DFT results

At the SevenNet-0 (machine-learned potential) level, BaOsF6 [R-3m] shows a C44 of 11.73 GPa, a Poisson's ratio (Voigt–Reuss–Hill average) of 0.412, a longitudinal sound velocity vl (polycrystalline) of 3.199 km/s, a transverse acoustic velocity vT in polycrystalline form of 1.239 km/s and a θD from the mean sound velocity of 167.4 K.
At the r²SCAN+rVV10 level, monoclinic C2H8FN4O4P [Cc] (ε_[001] = -1.5%, uniaxial) (remark: doubtful) shows a conduction-band effective mass of 3.27 m₀.
At the r²SCAN+D3(BJ) level, Zr3S2Se2Te2 [P-3m1] (-1% biaxial strain in the (0001) plane) shows a density of states within about 0.2 eV of the Fermi energy of 0.174 states/eV per atom, a strain energy Es of 1.998 meV atom⁻¹ and an average of the two in-plane principal stresses (tension taken as positive) of -1.201 GPa.
At the DFT-r2SCAN level, tetragonal ordered Sr0.5Ca0.5TiO3 [I-42m] (remark: doubtful: two programs disagree under PBEsol) shows a formation enthalpy of -3.48 eV/atom.
According to r²SCAN+rVV10, monoclinic ordered Zr0.75Hf0.25Se0.5Te1.5 [P2/m] ((010)-plane biaxial strain: +2.4%, cell clamped out of plane) has a mean nearest-neighbour distance of 2.814 Å, a shortest center-to-vertex distance in the Te coordination polyhedron of 2.893 Å and a distance from tellurium to the furthest atom in its first coordination sphere of 2.936 Å.
According to DFT-PBEsol, YRu [P63/mmc] has a density of states within about 0.2 eV of the Fermi energy of 0.411 states/eV per atom, an avg. Fermi velocity vF of 6.761 10⁵ m/s, an arithmetic mean of the Voigt and Reuss shear moduli of 40.58 GPa, an E_Hill of 108.2 GPa, a ΔE relative to the CsCl-type structure of 49.26 meV atom⁻¹ and a Poisson's ratio (Voigt–Reuss–Hill average) of 0.333.
According to DFT-r2SCAN, tetragonal Ni4SnSb [P4mm] (+4.5% shear, axes [001] and [110]) has a calculated band gap of 0.00 eV.
At the TASK level, orthorhombic Cu2ZnSnS4 [Pmn21] shows a calculated minimum direct band gap of 0.903 eV.
According to optB88-vdW, wurtzite ZnSe [P63mc] (-1.5% uniaxial strain along [1-100]) has a mean atomic volume of 23.3 Å³ per atom. Experiment gives unstrained ZnSe (P63mc) a volume of 22.39 Å³/atom (diffraction).
According to evGW0@r²SCAN, C6H12S2 [P-1] has a calculated minimum direct band gap of 5.420 eV.
At the DFT-PBEsol level, monoclinic Al5Sn2 [C2/m] shows a formation enthalpy of 0.12 eV/atom.
According to PBEsol+DMFT, hexagonal KNbSe2 [P63/mmc] has a calculated band gap of 0.83 eV.